Computed values

Fr2N2Br (C2/m) was studied in hybrid DFT (HSE06), where its computed bandgap energy equals 1.33 eV. Within hybrid DFT (HSE06), Rb₈Br₃Cl₄ (C2/m) is found to have a computed bandgap energy of 0.61 eV. Within hybrid DFT (HSE06), Ba₂La₃Ti₂Nb₂O₁₅ (P3̄c1) is found to have a computed bandgap energy of 0.62 eV. Within GW (G0W0@r2SCAN), KLaTiO₄ (P4/nmm) is found to have a computed bandgap energy of 4.45 eV. As measured, KLaTiO4 (P4/nmm) has a band gap of 4.09 eV (powder). orthorhombic CaTiO3 (Pnma) was studied in GW (G0W0@r2SCAN), where its computed bandgap energy equals 4.04 eV. Experiment gives it a band gap of 3.5 eV (orthorhombic perovskite). Ti₃SnO₇ (P2₁/m) was studied in GW (G0W0@r2SCAN), where its computed bandgap energy equals 2.87 eV. V₃TeBr₄Cl₃ (P1) was studied in hybrid DFT (HSE06), where its computed bandgap energy equals 1.93 eV. Within GW (G0W0@HSE06), Cu₂CdSnTe₂Se₂ (Fmm2) is found to have a computed bandgap energy of 0.69 eV. Within G0W0@HSE06, K₂CuIn₃Se₆ (C2/c) (on the r2SCAN+rVV10 structure) is found to have a computed bandgap energy of 2.41 eV. Within hybrid DFT (HSE06), GdYCr₂O₈ (I4̄m2) is found to have a computed bandgap energy of 1.83 eV. Within hybrid DFT (HSE06), BaSrScO₄ (I4mm) is found to have a computed bandgap energy of 0.25 eV. Within hybrid DFT (HSE06), Cd₂ZnPuO₆ (R3) is found to have a computed bandgap energy of 2.57 eV. Within hybrid DFT (HSE06), La6IO12 (R-3) is found to have a computed bandgap energy of 1.28 eV. double perovskite Sr₂MgUO₆ was studied in GW (G0W0@r2SCAN), where its computed bandgap energy equals 4.30 eV. Ca₅V₃O₁₂(O₂) (P6₃/m) was studied in hybrid DFT (HSE06), where its computed bandgap energy equals 2.33 eV. Within G0W0@r2SCAN, CuNb₃O₈ (P2₁/c) (on the r2SCAN structure) is found to have a computed bandgap energy of 1.24 eV. Measurements on it find a band gap of 1.3 eV (300 K). Within hybrid DFT (HSE06), Ba₃AlO₄ (Pnma) is found to have a computed bandgap energy of 1.37 eV. Within GW (G0W0@HSE06), CdIn4Sb4Se (R3m) is found to have a computed bandgap energy of 0.35 eV. Rb₂AcUSe₄ (P2/m) was studied in r2SCAN+rVV10, where its computed bandgap energy equals 0.29 eV. Cu₂MgSiS₄ (Pmn2₁) (on the r2SCAN structure) was studied in G0W0@r2SCAN, plus r2SCAN's shift by spin-orbit coupling, where its computed bandgap energy equals 3.21 eV. Experimentally, Cu2MgSiS4 (Pmn21) has a band gap of 3.2 eV (orthorhombic). Cr₂ZrSbO₈ (Cmmm) was studied in hybrid DFT (HSE06), where its computed bandgap energy equals 0.52 eV. Within GW (G0W0@r2SCAN), BaCuTeF (P4/nmm) is found to have a computed bandgap energy of 2.22 eV. Experiment gives it a band gap of 2.3 eV (298 K, bulk sample). gamma-copper iodide (F4̄3m) (on the r2SCAN+rVV10 structure) was studied in G0W0@HSE06, where its computed bandgap energy equals 3.39 eV. In the lab, CuI (F-43m) shows a band gap of 3.1 eV (zincblende). CaBiF₆ (C2/m) was studied in hybrid DFT (HSE06), where its computed bandgap energy equals 1.39 eV. Within G0W0@r2SCAN, plus r2SCAN's shift by spin-orbit coupling, lead chromate (PbCrO₄) (P2₁/c) (on the r2SCAN structure) is found to have a computed bandgap energy of 3.18 eV. Measurements on it find a band gap of 2.3 eV (monazite, monoclinic P21/n, optical absorption). Within GW (G0W0@HSE06), HoAuSn (F-43m) (remark: 4f levels left out) is found to have a computed bandgap energy of 0.20 eV. As₂Te₂S (P1̄) was studied in GW (G0W0@r2SCAN), where its computed bandgap energy equals 0.88 eV. The random-alloy phase of CdₓZn₁₋ₓSnAs₂ (x = 0.9) (I4̄2d) was studied in hybrid DFT (HSE06), where its computed bandgap energy equals 0.31 eV. The random-alloy phase of MgₓSn₁₋ₓO (x = 0.938) (Fm3̄m) was studied in hybrid DFT (HSE06), where its computed bandgap energy equals 2.62 eV. Within hybrid DFT (HSE06), Li2MnCr3O8 (C2/m) is found to have a computed bandgap energy of 0.79 eV. Within hybrid DFT (HSE06), BiNiTeO₆ (P3̄1c) is found to have a computed bandgap energy of 0.36 eV. The random-alloy phase of MnCaSiO₄ (Pnma) was studied in hybrid DFT (HSE06), where its computed bandgap energy equals 4.13 eV.